Compound	Symmetry	Case	Method	Theoretical minimum vertical band gap [eV]	experiment
In2GaAlN4	P3m1	(11-20) surface, 5.1 Å film	HSE06@PBE	1.568	-
Zn3Si2GeN6(10-10)	P31m	14.0 Å film	GGA-PBE	0.435	-
GaBP2	R3m	(11-20) surface, 3.5 Å film	GGA-PBE	1.621	-
ordered Sc0.25Al0.75N(010)	Cm	6.4 Å film	optB88-vdW	2.692	-
AlYO3	R-3c	-	GGA-PBEsol	5.082	-
Sb2SeTe2	R3m	nanosheet, 1 layer	PBE+D3	0.975	bulk Sb2SeTe2 (alloy, R-3m): band gap 0.24 eV (300 K, infrared transmission)
As2S3	P-1	nanosheet, 2 layers	HSE06@PBE	2.926	bulk As2S3 (phase not stated): smallest direct gap 2.9 eV (single crystal, 10 K, strong direct-transition edge, optical absorption)
ordered In0.5Ga0.5Se	Cm	nanosheet, 1 layer	HSE06@PBE	2.658	-
ordered KCl0.8Br0.2(11-20)	R-3m	9.1 Å film	GGA-PBE	4.041	-
1T-HfS2	P-3m1	sheet, 5 layers	HSE06@PBE	2.846	-
HfLi2O3(100)	C2/m	14.0 Å film	rVV10	4.568	-
orthorhombic MgSiN2	Pna21	(010) surface, 6.5 Å film	DFT-LDA	3.015	MgSiN2 (Pna21): smallest direct gap 6.35 eV (film, optical transmittance)
GeSiO4	Pmn21	(100) surface, 8.4 Å film	HSE06@PBE	2.992	-
Ge2N2O(110)	Cmc21	9.8 Å film	vdW-DF-cx	2.110	-
Zn2SSe	Pmc21	-	HSE06@PBE	2.583	-
B3 MgSe(110)	-	8.4 Å film	rSCAN	3.408	bulk MgSe (zinc blende, F-43m): band gap 4.05 eV (300 K)
ordered Mg0.5Hg0.5S(11-20)	R3m	8.3 Å film	HSE06@PBE	2.580	-
SnS2	I-42d	(110) surface, 5.7 Å film	DFT-LDA	1.766	bulk SnS2 (P-3m1): smallest direct gap 2.88 eV (optical measurement)
rock-salt BaO	Fm-3m	-	r2SCAN meta-GGA	2.377	smallest direct gap 3.98 eV (NaCl type, single crystal, 2 K, direct gap at X point)
LiNbO3	C2/c	-	PBE0@PBE	6.371	LiNbO3 (R3c): smallest direct gap 4.3 eV (single crystal, 298 K, direct transition)
theta-Al2O3	-	-	PBE+D3(BJ)	4.698	Al2O3 (α, R-3c): band gap 8.8 eV (direct)
cubic GaN(110)	-	6.4 Å film	HSE06@PBE	2.895	bulk GaN (zincblende, F-43m): band gap 3.28 eV (0 K)
CuPt-ordered GaAlAs2	R3m	(11-20) surface, 12.1 Å film	PBE+D3	1.263	-
ordered MoS0.5Se1.5	Cm	nanosheet, 3 layers	r2SCAN+rVV10	1.248	-
Cu2O	Pn-3m	-	DFT-LDA	0.499	band gap 2.17 eV (cuprite)
ordered PbS0.5Se0.5(11-20)	R-3m	8.6 Å film	HSE06 hybrid DFT	1.947	bulk PbS0.5Se0.5 (alloy, Fm-3m): band gap 0.33 eV (300 K)
Sn3ZrS8	P2/m	-	r2SCAN+D3(BJ)	1.371	-
wurtzite ZnO(10-10)	P63mc	14.2 Å film	GGA-PBE	0.860	bulk ZnO (P63mc): band gap 3.4 eV (0 K)
Al3P2As(100)	Imm2	3.9 Å film	HSE06 hybrid DFT	3.120	-
B4N3P	R-3m	nanosheet, 2 layers	HSE06@PBE	4.380	-
AlLaCaO4(100)	I4mm	9.3 Å film	HSE06@PBE	4.179	-
GaInO3 II(10-10)	-	8.6 Å film	HSE06@PBE	2.993	bulk GaInO3 (β-Ga2O3 type, C2/m): band gap 3.3 eV (approximate)